[DFT (PBEsol)] Ge5C7 [Cm, #8], (010) plane strained biaxially by -2.25%, remaining dimensions unchanged: DOS near EF (about ±0.4 eV) = 0.158 states/eV per atom, energy difference ΔE with respect to the unstrained lattice = 7.732 meV atom⁻¹, mean in-plane stress σ∥ (positive = tensile) = -4.822 GPa
[DFT (PBE)] Mn4Ni3Pd [Im-3m, #229]: DOS near EF (about ±0.4 eV) = 0.700 states/eV per atom, maximum local spin moment = 3.822 μ_B
[DFT (LDA)] Sn3ZrSe6Te2 [Pm]: DOS near EF (about ±0.4 eV) = 0.331 states/eV per atom
[rSCAN] TaWCo4 [P-6m2, #187]: DOS near EF (about ±0.4 eV) = 1.378 states/eV per atom
[PBE+D3(BJ)] MoReS4 [Pmma, #51]: DOS near EF (about ±0.4 eV) = 0.414 states/eV per atom
[DFT (LDA)] Ta4Co7Cu [C2/m, #12], +1% isotropic strain within the (100) plane: DOS near EF (about ±0.4 eV) = 1.353 states/eV per atom
[PW91] fcc Co, nonmagnetic calculation: DOS near EF (about ±0.4 eV) = 2.259 states/eV per atom, intraband plasma frequency ωp (isotropic average) = 7.933 eV, ρ × λ (directional average) = 2.813 10⁻¹⁶ Ω m²; vs measured: Co (P63/mmc): plasma energy = 3.97 eV (Drude fit by eye to infrared optical constants), product of resistivity and mean free path = 12.2 10⁻¹⁶ Ω m² (film, by Fuchs' model, Fuchs-Sondheimer fit of resistivity against thickness)
[rSCAN] Al4HfZrC5 [R3m, #160], (0001) plane strained biaxially by +2.4%, remaining dimensions unchanged: DOS near EF (about ±0.4 eV) = 0.140 states/eV per atom